First-principles data

r²SCAN run on intermetallic TiTa₂W₈ (C2/m, #12) finished: states at the Fermi level per eV per atom of its element (Ti 3d) = 0.64, states at the Fermi level per eV per atom of its element (Ta 5d) = 0.48, states at the Fermi level per eV per atom of its element (W 5d) = 0.34
r²SCAN run on Ba2Pd7 (R-3m) finished: permittivity at 633 nm (ε1) = -0.10, permittivity at 633 nm (ε2) = 19
r²SCAN run on radium plutonium americium oxide (Ra₂PuAmO₆) (Fm3̄m, #225) finished: electron effective mass = 6.10 m_e
r²SCAN run on Ba₂SbO₅ (Pnma, #62) finished: electrons per atom (filled shells, Ba 5p) = 5.9, band centre from the Fermi level (filled shells, Ba 5p) = -10.42 eV, electrons per atom (filled shells, Sb 5s) = 0.7, band centre from the Fermi level (filled shells, Sb 5s) = -7.26 eV, electrons per atom (filled shells, Sb 5p) = 1.0, band centre from the Fermi level (filled shells, Sb 5p) = -3.94 eV
r²SCAN run on magnesium aluminum oxide (Mg₅Al₇O₁₆) (P2/m, #10) finished: volume = 9.6 Å³/atom
r²SCAN run on WMoSn (I4/mmm) finished: states at the Fermi level per eV per atom of its element (W 5d) = 0.18, states at the Fermi level per eV per atom of its element (Mo 4d) = 0.44, states at the Fermi level per eV per atom of its element (Sn 5s) = 0.024, states at the Fermi level per eV per atom of its element (Sn 5p) = 0.048
r²SCAN run on BiTiSbO6 (P312) finished: bulk over shear modulus = 2.24, longitudinal sound speed = 5.96 km/s, transverse sound speed = 3.15 km/s, mean sound speed = 3.52 km/s, Debye temperature = 445 K, minimum lattice thermal conductivity = 1.2 W/(m K)
r2SCAN+rVV10 run on Pd(AsF₆)Cl (P1, #1) finished: mean Bader charge (Pd) = 1.00 e, mean Bader charge (As) = 3.25 e, mean Bader charge (Cl) = -0.26 e, mean Bader charge (F) = -0.66 e
r2SCAN+rVV10 run on potassium mercury arsenide (KHgAs) (P6₃/mmc, #194) finished: volume = 29.0 Å³/atom [experiment: volume = 29.24 Å³/atom (diffraction)]
r²SCAN run on intermetallic Zr₄NiZn (I422, #97) finished: interband ε2 (0.5 eV) = 117, interband ε2 (0.75 eV) = 73, interband ε2 (1 eV) = 57, interband ε2 (1.25 eV) = 36, interband ε2 (1.5 eV) = 28, interband ε2 (2 eV) = 17
r²SCAN run on Ti2(PO4)2(SO4) (Cc) finished: hole mass (at 12° from c) = 2.3 m_e, hole mass (along b) = 3.1 m_e, hole mass (at 12° from the normal to the bc plane) = 13 m_e
r²SCAN run on lithium copper fluoride (Li₂CuF₅) (C2/c, #15) finished: quadrupole coupling size (Cu) = 35.2 MHz, highest NQR line (Cu) = 17.9 MHz